* HfBa2S4 [I4/mmm], under biaxial strain of -0.75% in the (001) plane: SevenNet-0+D3(BJ) (machine-learned potential) volume per atom 27.0 Å³/atom
* Zn2LuSrSi2 [P-3m1]: optB88-vdW electronic DOS in a window of about ±0.2 eV centered on the Fermi energy 0.490 states/eV per atom
* L10 PtCo [P4/mmm], uniaxial strain ε = -2% along [001]: DFT (r2SCAN) volume per atom 13.2 Å³/atom [experiment: unstrained PtCo (P4/mmm): volume = 13.34 Å³/atom (diffraction)]
* Ge2SiC [P-4m2], +2.25% uniaxial deformation along [110], cell otherwise fixed: TASK theoretical band-gap energy 0.00 eV
* Sn3SiGe4 [Cm], external pressure of 0.5 GPa: DFT (PBEsol) electronic DOS in a window of about ±0.2 eV centered on the Fermi energy 0.117 states/eV per atom
* TiLa2CaO6 [R3]: DFT (r2SCAN) (remark: doubtful) elastic constant C13 66.95 GPa, elastic constant C33 216.8 GPa, elastic constant C44 39.45 GPa, Poisson's ratio (Voigt–Reuss–Hill average) 0.322, polycrystalline longitudinal sound velocity 5.934 km/s, S-wave velocity of the polycrystalline material 3.041 km/s
* TiLa2PbO6 [P21/c]: DFT (PBEsol) electron band mass 0.76 mₑ
* AlAuLaSi2 [I4mm]: DFT (PBEsol) E_f -0.59 eV per atom
* Al2GaN3 [I-4m2], +2.4% uniaxial deformation along [100], cell otherwise fixed: DFT (r2SCAN) theoretical band-gap energy 3.51 eV [experiment: Al2GaN3 (alloy, P63mc): band gap = 4.87 eV (film, optical transmittance and reflectance)]
* Hf2PbBaO6 [Imm2]: DFT-LDA directionally averaged hole effective mass (harmonic mean) 1.090 mₑ
* Hg2Li2RbCsSe4 [Cmm2]: DFT (PBEsol) (remark: without LO-TO splitting) highest-frequency Γ mode without LO–TO splitting 353 cm⁻¹
* Mg2Rb2H4ClF [I4/mmm]: vdW-DF2 incompressibility 39 GPa
* B-V2O5, under biaxial strain of +3% in the (010) plane: DFT (PBEsol) lowest zone-center optical phonon frequency (negative if imaginary) 82.79 cm⁻¹, mean high-frequency relative permittivity 8.793, static refractive index n(0) averaged over directions 2.965 [experiment: unstrained V2O5 (Pmmn): electronic permittivity = 4, refractive index = 2.42]
* K2NaYI6 [R3]: evGW0@PBEsol theoretical direct band gap 6.030 eV
* Mg4GeSe5 [I4/m], +1.5% biaxial strain in the (001) plane: MACE-MPA-0 (machine-learned potential) volume per atom 21.9 Å³/atom
* HgZnSTe [I212121]: DFT (r2SCAN) lowest zone-center optical phonon frequency (negative if imaginary) 31.48 cm⁻¹, average κ_L at 300 K 1.359 W m⁻¹ K⁻¹, orientation-averaged phonon thermal conductivity at 300 K for isotopically pure material 1.370 W m⁻¹ K⁻¹
* In2ZnSiO6 [R3]: rMS-RPBEl electron band mass 0.22 mₑ
* LuSbI6 [C2]: optB88-vdW directionally averaged hole effective mass (harmonic mean) 0.953 mₑ, Hill shear modulus 6.44 GPa, VRH Young's modulus 16.37 GPa, Poisson's ratio (Voigt–Reuss–Hill average) 0.271
* Sn2Cu4Se3STe2 [P1]: hybrid DFT (HSE06) theoretical band-gap energy 0.72 eV
* half-Heusler CoTiSb: DFT (r2SCAN) volume per atom 16.7 Å³/atom
* Ga2AlPSb2 [Imm2]: optB88-vdW (remark: doubtful: it includes the strain energy of another functional's geometry) E_f -0.26 eV per atom
* AlPS4 [I222]: vdW-DF-C09 volume per atom 23.2 Å³/atom [experiment: AlPS4 (P222): volume = 23.99 Å³/atom (diffraction)]
* Ti2Y [R-3m]: optPBE-vdW electronic DOS in a window of about ±0.2 eV centered on the Fermi energy 1.472 states/eV per atom, Fermi velocity averaged over the Fermi surface 2.292 10⁵ m/s
* SnCd3Se2Te2 [Fmm2]: MACE-MPA-0 (machine-learned potential) (remark: without LO-TO splitting) highest-frequency Γ mode without LO–TO splitting 122 cm⁻¹